Simulation summary

| Crystal | Space group | System | expt. | Theory | Remark | net spin moment [Bohr magnetons per atom] |
|---|---|---|---|---|---|---|
| Ru3Co6Cu5 | P3m1, #156 | +1% strain along [0001], no Poisson relaxation | - | PBEsol | - | 0.55 |
| Mn6AuAlC2 | P4/mmm, #123 | keeping the Mn6CuAlC2 lattice | - | PBEsol | - | 1.00 |
| BaSrFeBiSe6 | F-43m | at 0.5 GPa | - | PBE | - | 0.32 |
| MoTa2VO8 | Cm, #8 | biaxially strained by -0.5% in the (001) plane | - | revPBE | - | 0.25 |
| hexagonal Fe3Sn | - | biaxially strained by -0.5% in the (0001) plane | Fe3Sn (P63/mmc): net moment 1.7 μB/atom (at 2 K, by SQUID magnetometry, on a single crystal) | PBE | - | 1.72 |
| cubic perovskite monostrontium ruthenate | - | - | SrRuO3 (GdFeO3-type orthorhombic perovskite, Pnma): saturation moment per atom 0.32 μB (approximate) | r2SCAN | - | 0.45 |
| GdPd3 | Pm-3m, #221 | biaxially strained by +1.6% in the (110) plane | unstrained GdPd3 (cubic AuCu3 type, Pm-3m): saturation moment per atom 1.75 μB (1.8 K, isothermal magnetisation) | PBE | - | 1.82 |
| HfZr2VN4 | Pmm2, #25 | AFM stacking of FM (100) layers | - | PBE | - | 0.00 |
| Mn2Te3 | R-3c, #167 | ε_biax = +1.6% in the (0001) plane, all other strains zero | - | LDA | - | 0.00 |
| KCu3MnS4 | P-43m, #215 | biaxially strained by +1.5% in the (001) plane | - | PW91 | - | 0.33 |
| LaGdV2O6 | P4/mmm, #123 | - | - | PBEsol+U | not the ground state; doubtful | 0.93 |
| FeCoNi | P3m1, #156 | uniaxial strain ε = +1% along [0001] | unstrained Fe0.3333Co0.3333Ni0.3333 (alloy, Fm-3m): saturation moment per atom 1.7 μB (5 K, SQUID magnetometry) | PBEsol | - | 1.55 |
| NiZnNI | R3m, #160 | - | - | PBE | - | 0.43 |
| NaCo4Sb12 | Im-3 | - | - | PBE | - | 0.00 |
| MnCo6Pt | P4/mmm, #123 | biaxially strained by -0.75% in the (100) plane | - | PBEsol | - | 1.08 |
| VPtSe4 | P-3m1, #164 | keeping the SnPtSe4 lattice | - | optB88-vdW | - | 0.22 |
| KCrSe2 | R-3m, #166 | - | saturation moment per atom 0.6825 μB (in a saturating field, 2 K, vibrating-sample magnetometry) | PBE | - | 0.75 |
| TiSi3C3Sn | P3m1, #156 | - | - | LDA | - | 0.00 |
| CoCuAl | F-43m | +1.5% biaxial strain in the (111) plane | - | PBE | - | 0.24 |
| VCuCl2F | C2/m, #12 | P = 1.5 GPa | - | BLYP | - | 0.00 |
| CoAgAl2 | P4/mmm, #123 | biaxially strained by -1.2% in the (001) plane | - | PBEsol | - | 0.12 |
| MnPTe3 | - | atomically thin sheet | - | r2SCAN | - | 0.36 |
| ordered W0.5Mo0.5Co3 | P-6m2, #187 | biaxially strained by +1.6% in the (11-20) plane | - | r2SCAN | - | 0.51 |
| Fe2Co3Ni3 | Pmmm, #47 | - | - | LDA | - | 1.41 |